Benchmark for cubic Hf3N4

### Volume
| source | value | notes |
|---|---|---|
| expt. | 10.75 Å³/atom | diffraction |
| DFT (LDA) | 10.23 Å³/atom | calculated |
| DFT-r2SCAN | 10.78 Å³/atom | calculated |
| DFT-PBE | 10.91 Å³/atom | calculated |
| DFT-HSE06 | 10.72 Å³/atom | calculated |
| r2SCAN+rVV10 | 10.67 Å³/atom | calculated |
| DFT-PBEsol | 10.51 Å³/atom | calculated |
| vdW-DF2 | 11.75 Å³/atom | calculated |
| PET-MAD-S 1.6 (machine-learned potential) | 10.81 Å³/atom | calculated |
| r2SCAN+D4 | 10.7 Å³/atom | calculated |
| revPBE | 11.09 Å³/atom | calculated |
| PBE0 | 10.72 Å³/atom | calculated |
| vdW-DF3-opt2 | 10.64 Å³/atom | calculated |
| revPBE+D3 | 10.58 Å³/atom | calculated |
| rMS-RPBEl | 10.69 Å³/atom | calculated |

### Bulk modulus
| source | value | notes |
|---|---|---|
| expt. | 227 GPa | cubic (c-Hf3N4) |
| r2SCAN+D4 | 223 GPa | calculated |
| DFT (LDA) | 276 GPa | calculated |
| DFT-PBEsol | 252 GPa | calculated |
| DFT-HSE06 | 225 GPa | calculated |
| PBEsol, Reuss's bound at 300 K, on the crystal relaxed again in that | 236 GPa | calculated |
| PBE0 | 227 GPa | calculated |
| DFT-PBE | 206 GPa | calculated |
| RPA, on the r2SCAN structure | 242 GPa | calculated |
| r2SCANh | 221 GPa | calculated |
| r2SCAN0 | 228 GPa | calculated |
| MS2 | 262 GPa | calculated |
| vdW-DF-cx | 260 GPa | calculated |
| DFT-r2SCAN | 216 GPa | calculated |
| HSEsol | 257 GPa | calculated |

### Density
| source | value | notes |
|---|---|---|
| expt. | 13.06 g/cm³ | cubic (c-Hf3N4) |
| DFT-r2SCAN | 13.02 g/cm³ | calculated |
| r2SCAN+rVV10 | 13.15 g/cm³ | calculated |
| DFT-PBEsol | 13.48 g/cm³ | calculated |
| r2SCANh | 13.06 g/cm³ | calculated |
| DFT-HSE06 | 13.08 g/cm³ | calculated |
| DFT-PBE | 12.86 g/cm³ | calculated |

### Band gap
| source | value | notes |
|---|---|---|
| expt. | 1.8 eV | cubic Th3P4 type, nearly direct; spectroscopy combined with theory, soft X-ray spectroscopy |
| expt. | 2.05 eV | soft X-ray absorption and emission spectroscopy |
| r2SCAN+D3 | 1.36 eV | calculated |
| GW (G0W0 from PBEsol) | 1.70 eV | calculated |
| DFT-PBEsol | 1.02 eV | calculated |
| PBE0 | 2.65 eV | calculated |
| DFT-r2SCAN | 1.36 eV | calculated |
| GW (G0W0 from r2SCAN) | 1.63 eV | calculated |
| mBJ | 1.92 eV | calculated |
| MS2 | 1.14 eV | calculated |
| OFR2 | 1.15 eV | calculated |
| DFT (LDA) | 0.90 eV | calculated |
| r2SCAN+D4 | 1.35 eV | calculated |
| optB86b-vdW | 1.08 eV | calculated |
| LC-ωPBE | 6.77 eV | calculated |
| DFT-PBE | 1.03 eV | calculated |

### Lattice constant a
| source | value | notes |
|---|---|---|
| expt. | 6.701 Å | diffraction |
| expt. | 6.702 Å | powder |
| rev-vdW-DF2 | 6.687 Å | calculated |
| PBE0 | 6.696 Å | calculated |
| MS2 | 6.655 Å | calculated |
| LAK | 6.754 Å | calculated |
| DFT-PBEsol | 6.651 Å | calculated |
| r2SCANh | 6.7 Å | calculated |
| DFT-PBE | 6.711 Å | calculated |
| DFT-r2SCAN | 6.706 Å | calculated |
| DFT-HSE06 | 6.695 Å | calculated |
| PBE+D3 | 6.68 Å | calculated |
| HSEsol | 6.641 Å | calculated |
| RPBE | 6.788 Å | calculated |
| DFT (LDA) | 6.596 Å | calculated |
| revPBE | 6.772 Å | calculated |